compound  space group  case  theory  remark  result  experiment
Au  Fm-3m  -  EAM (force field)  -  Voigt–Reuss–Hill shear modulus 27.51 GPa; modulus of elasticity (Hill average) 78.25 GPa; elastic tensor component C11 186.4 GPa; elastic tensor component C12 157.4 GPa; elastic tensor component C44 42.18 GPa; Poisson's ratio (Hill) 0.422  shear modulus 28.5 GPa (polycrystal, hard-drawn), Young's modulus 78.5 GPa (300 K), C11 186 GPa (single crystal, 298 K, adiabatic), C12 157 GPa (fcc, single crystal, 298 K), C44 43.6 GPa (fcc, single crystal), Poisson's ratio 0.44 (fcc)
RbW2O6  Fm-3m, No. 225  -  DFT (PBEsol)  doubtful  density of states within about 0.4 eV of the Fermi energy 0.133 states/eV per atom  -
L12 LaSn3  Pm-3m, No. 221  (111) surface plane, film thickness 11.1 Å  DFT (PBEsol)  doubtful: it includes the strain energy of another functional's geometry  surface formation energy 0.61 J m-2  -
TiO2  P6222, No. 180  (10-11) surface plane, film thickness 3.9 Å  DFT (PBE)  -  electron affinity (EA) 4.71 eV  TiO2 (phase not stated): electron affinity 4.1 eV
Cd2MgZnTe4  I-4, No. 82  -  DFT (PBE)  -  volume per atom 34.0 A^3/atom  -
Ta3Nb4W  Pmmm  -  DFT (r2SCAN)  -  average distance between Nb and its 8 nearest neighbours 2.849 Å  -
In3NP2  P3m1, No. 156  (11-20) surface plane, film thickness 3.9 Å  HSE06+D3(BJ)  -  computed bandgap energy 2.55 eV  -
CaAg4Bi2  R-3m  -  DFT (PBE)  -  density of states within about 0.2 eV of the Fermi energy 0.179 states/eV per atom; elastic tensor component C11 93.30 GPa; elastic tensor component C12 43.67 GPa; elastic tensor component C13 30.47 GPa; elastic tensor component C33 60.25 GPa; elastic tensor component C44 4.13 GPa  -
tetragonal WO3  P4/ncc, No. 130  (100) surface plane, film thickness 10.5 Å  DFT (PBEsol)  -  electron affinity (EA) 7.18 eV  WO3 (P21/c): electron affinity 6.4 eV
AuGaAl  P4mm  (110) surface, 10.8 Å film  DFT (PBEsol)  -  surface formation energy 0.81 J m-2  -
TlBiSeTe  R3m, No. 160  V_Bi⁰, 28-atom host supercell, chemical potentials taken from the elemental phases  PET-MAD-S 1.6 (machine-learned potential)  -  formation enthalpy 2.59 eV  -
TaMoS2Se2  P-6m2  neutral Cu interstitial, 24-atom cell, from the pure elements  PET-MAD-S 1.6 (machine-learned potential)  doubtful: it includes the strain energy of another functional's geometry  formation enthalpy 0.37 eV  -
TiSi  P63/mmc, No. 194  (10-10) surface plane, film thickness 8.9 Å  DFT (PBE)  -  work function 4.39 eV  -
TiN  P-6m2  -  MS2  -  net magnetization 0.30 Bohr magnetons per atom  -
BiTaN2S  P-6m2, No. 187  -  PET-MAD-S 1.6 (machine-learned potential)  -  compression modulus 155 GPa  -
Zr4CN3  C2/m, No. 12  -  DFT (PBEsol)  doubtful: the average over energy may be far from the value at the Fermi level itself, and can even change the other way  density of states within about 0.4 eV of the Fermi energy 0.271 states/eV per atom  -
CuNiSeTe  R3m  (11-20) surface, 5.5 Å film  DFT (PBEsol)  -  work function 4.56 eV  -
SiC  Ama2  (100) surface, 5.7 Å film  DFT (PBEsol)  -  surface formation energy 0.18 J m-2  SiC (hexagonal, P63mc): mean surface energy 3 J/m²
Rb2KCrF6  Fm-3m, No. 225  (110) surface plane, film thickness 12.7 Å  PW91  -  ionization potential 4.04 eV  -
MnCoP  Pnma, No. 62  (010) surface plane, film thickness 3.4 Å  DFT-LDA  -  net magnetization 1.09 Bohr magnetons per atom  -
TiTaNbAl9  Cm, No. 8  -  DFT (r2SCAN)  -  average distance between Nb and its 12 nearest neighbours 2.819 Å; average distance between Ta and its 12 nearest neighbours 2.818 Å  -
beta-Li3AsO4  -  V_O⁰ (site 1 of 3), 32-atom host supercell, chemical potentials taken from the elemental phases  DFT (PBE)  doubtful: it includes the strain energy of another functional's geometry  formation enthalpy 3.04 eV  -
Hf2TiMoC4  C2/m, No. 12  -  DFT (r2SCAN)  -  density of states within about 0.2 eV of the Fermi energy 0.325 states/eV per atom  -
MoTaO4  P-421m, No. 113  -  DFT (r2SCAN)  -  density of states within about 0.4 eV of the Fermi energy 0.374 states/eV per atom  -
InGa2N3  Cm  (010) surface, 15.0 Å film  DFT (PBE)  -  computed minimum direct band gap 0.717 eV  -
Al4SbAs3  P-43m  -  revPBE  -  computed bandgap energy 0.85 eV  -
orthorhombic Cd2SnO4  -  -  MACE-MPA-0 (machine-learned potential)  -  volume per atom 13.2 A^3/atom  volume 12.51 Å³/atom (diffraction)
GaAlNP  Cm  (010) surface, 3.5 Å film  WC  -  ionization potential 5.73 eV  -
AlTaO4  P2/c, No. 13  -  HSE06@PBE  -  computed bandgap energy 5.44 eV  -
Hg3Zn2SeTe4  Cm, No. 8  (010) surface plane, film thickness 6.7 Å  DFT (r2SCAN)  -  ionization potential 5.36 eV  -
NbWMoReS8  Pmm2, No. 25  -  DFT-LDA  -  density of states within about 0.4 eV of the Fermi energy 0.399 states/eV per atom  -
delta-TiH2  Fm-3m  Hf substituting for Ti, 1 in 16  DFT (PBEsol)  -  density of states within about 0.4 eV of the Fermi energy 0.453 states/eV per atom  -